Calculated properties

crystal	space group	case	theory	result	observed
YSc2N3	Immm	at 2 GPa	PET-OMAD-S (machine-learned potential)	lowest ω_opt(Γ) (< 0 if imaginary) 193.7 cm^-1	-
Cs2GeI6	Fm-3m	-	DFT-PBE	lowest ω_opt(Γ) (< 0 if imaginary) 12.96 cm^-1	-
AlGaPSb	Pmm2	-	DFT-r2SCAN	lowest ω_opt(Γ) (< 0 if imaginary) 83.80 cm^-1	-
strontium titanium oxide	Amm2	-1% biaxial strain parallel to (010)	DFT-PBE	lowest ω_opt(Γ) (< 0 if imaginary) 92.88 cm^-1; average ε∞ 5.989; n∞ (orientational average) 2.447	unstrained SrTiO3 (cubic perovskite, Pm-3m): electronic permittivity = 5.1 (single crystal, ellipsometry); unstrained SrTiO3 (phase not stated): refractive index = 2.38 (4.2 to 300 K)
PbMgLi₂	Fm3̄m	-	DFT-PBEsol	lowest ω_opt(Γ) (< 0 if imaginary) 131.1 cm^-1	-
FeB-type titanium monosilicide	Pnma	[010] axis strained uniaxially by -0.5%	PET-OMat-S (machine-learned potential)	lowest ω_opt(Γ) (< 0 if imaginary) 167.6 cm^-1	-
NbNaS₂	P6₃/mmc	-	DFT-PBEsol	lowest ω_opt(Γ) (< 0 if imaginary) 52.93 cm^-1	-
Al₂NP	P4̄m2	-	revPBE	lowest ω_opt(Γ) (< 0 if imaginary) 207.6 cm^-1	-